Simulation summary

compound; symmetry; system; method; remark; result; lab value
wurtzite copper monochloride; -; -; DFT (PBEsol); -; formation energy from the elements -0.42 eV atom⁻¹; CuCl (F-43m): formation enthalpy -137.2 kJ/mol
Y3Sc2AlN6; P3m1; -; DFT (PBE); -; formation energy from the elements -1.59 eV atom⁻¹; -
ordered AlP0.5As0.5; R3m; at 0.5 GPa; DFT (PBE); -; "unit-cell parameter a 3.963 angstrom; lattice parameter c 19.42 angstrom; ρ_calc 3.015 g/cm³; average nearest-neighbor distance 2.404 angstrom; minimum first-shell distance around P 2.381 angstrom; largest P–ligand distance in the first coordination shell 2.409 angstrom"; -
BaTiO3; Amm2; +1.2% biaxial strain in the (001) plane; DFT (PBEsol); -; electron band mass 0.76 m0; unstrained BaTiO3 (P4mm): electron mass 6.5 m_e
BAs (boron monoarsenide); P63mc; on the lattice of BP; DFT (PBE); -; calculated direct band gap 2.796 eV; unstrained BAs (zinc blende, F-43m): smallest direct gap 4.12 eV (300 K, spectroscopic ellipsometry)
PtPdSe2S2; P21; -; DFT (PBE); doubtful: it includes the strain energy of another functional's geometry; formation energy from the elements -0.26 eV atom⁻¹; -
ScAlIn2N4; P2/m; -; HSE06 hybrid DFT; -; calculated E_g 1.86 eV; -
zircon-type ScPO4; I41/amd; -; r2SCAN meta-GGA; -; lowest optical phonon frequency at Γ (imaginary shown as negative) 123.8 1/cm; -
Sn3PO4F3; R3; +0.8% uniaxial strain along [1-100]; MACE-MPA-0 (machine-learned potential); -; mean atomic volume 18.7 Å³/atom; unstrained Sn3PO4F3 (R3): volume 17.34 Å³/atom (diffraction)
GeSi7C7Sn; P3m1; +1% uniaxial strain along [0001]; DFT-LDA; -; mean atomic volume 11.9 Å³/atom; -
LiMg2Pt; Fm-3m; +2% biaxial strain in the (111) plane; DFT (PBE); without LO-TO splitting; highest Γ-point phonon frequency 365 1/cm; -
HfZrSi2O8; I-4m2; -; HSE06@PBE; -; calculated direct band gap 7.229 eV; -